DFT results

Crystal; Space group; Case; experimental value; Functional; Remark; Result
anti-CdI2-type Ta2C; -; +1.6% biaxial strain in the (11-20) plane; -; LDA; -; "density of states within about 0.2 eV of the Fermi energy 0.240 states/eV per atom; energy difference ΔE with respect to the unstrained lattice 11.74 meV per atom; average in-plane stress (tensile positive) 8.500 GPa"
NiAlGa; Amm2; -; -; HSE06; -; heat of formation -0.41 eV/atom
cubic perovskite KZnF3; -; -; volume = 13.29 Å³/atom (diffraction); TM; -; volume 13.3 Å3/atom
Y4Sc; I4/m, tetragonal; -; -; r²SCAN; -; volume 31.4 Å3/atom
Na2MnGeS4; I-4, tetragonal; -; -; LDA; -; computed bandgap 1.04 eV
Hf2FeRh; P4/mmm, tetragonal; -; -; r²SCAN+rVV10; doubtful: it includes the strain energy of another functional's geometry; heat of formation -0.56 eV/atom
ordered In0.5Al0.5; C2/m, monoclinic; -; -; HSE06; doubtful: it relaxed to a cell whose proportions differ from the given one's by over 8%; volume 21.8 Å3/atom
RuSbS; P2_1/c, monoclinic; -; -; r²SCAN; -; volume 18.5 Å3/atom
Lu3Ni2Au; P4/mmm, tetragonal; -; -; LDA; doubtful: it includes the strain energy of another functional's geometry; heat of formation -0.59 eV/atom
ZrTe2; R-3m, rhombohedral; +1.2% uniaxial strain along [11-20]; -; rVV10; without LO-TO splitting; top zone-centre optical mode 198 cm-1
chalcopyrite BeGeN2; -; -; -; MS1; -; volume 9.2 Å3/atom
SrZnP; C2/m; -; -; HSE06; without LO-TO splitting; top zone-centre optical mode 256 cm-1
CaSc2PdPt; Cmcm, orthorhombic; -; -; r²SCAN+rVV10; -; volume 22.3 Å3/atom
Sr2NiZnN; P4/mmm, tetragonal; -; -; HSE06; -; "density of states within about 0.2 eV of the Fermi energy 0.622 states/eV per atom; arithmetic mean of the Voigt and Reuss shear moduli 22.20 GPa; Young's modulus E in the Hill approximation 59.04 GPa; C11 94.52 GPa; C12 14.23 GPa; C13 49.71 GPa"
AgTi4; I4/mmm, tetragonal; -; -; PBEsol; without LO-TO splitting; top zone-centre optical mode 259 cm-1
TaWCN; P-6m2; -; -; PBEsol; -; bulk modulus B 369 GPa
B2AsSb; R3m, rhombohedral; -; -; PBEsol+D3; -; volume 15.5 Å3/atom
PbWF6; R-3, rhombohedral; -; -; vdW-DF; -; volume 17.2 Å3/atom
Mg3Hf2Zr4In3; P-1, triclinic; -; -; r²SCAN; doubtful: the k-mesh, or the interpolation on it, may be too coarse; "nearest-neighbor distance averaged over all atoms 3.098 Å; unit cell dimension a 6.246 Å; cell parameter along the b axis 6.266 Å"
ordered Si0.5Sn0.5; P-6m2, hexagonal; at 1 GPa; -; r²SCAN; -; "lowest zone-center optical phonon frequency (negative if imaginary) 49.32 cm-1; average κ_L at room temperature 62.37 W/mK; κ_ph(300 K) perpendicular to the c axis 68.86 W/mK; κ_ph ∥ c at room temperature 49.37 W/mK; isotopically pure lattice thermal conductivity κ_pure at room temperature, averaged over x, y and z 73.26 W/mK"
YAlN2; P3m1, trigonal; -1.5% uniaxial strain along [1-100]; -; DD-RSH-CAM; -; computed bandgap 3.11 eV
CdBeSSe; Cm, monoclinic; -; -; r²SCAN; without LO-TO splitting; top zone-centre optical mode 519 cm-1
BeCdHg2Te4; P-42m, tetragonal; -; -; revTPSS; -; heat of formation -0.20 eV/atom
CsRbV2N4; F-43m, cubic; -; -; DD-RSH-CAM; -; computed minimum direct band gap 1.408 eV